At the DFT-HSE06 level, the (110) facet of CsCl-type RbI (12.3 Å thick film) shows a calculated energy gap of 4.19 eV. In experiments on bulk RbI (rocksalt, Fm-3m), the band gap is 6.1 eV. According to PBE+D3(BJ), a sheet of Janus PtSSe (P3m1) (2 layers) has a cleaving energy of 0.71 J m-2.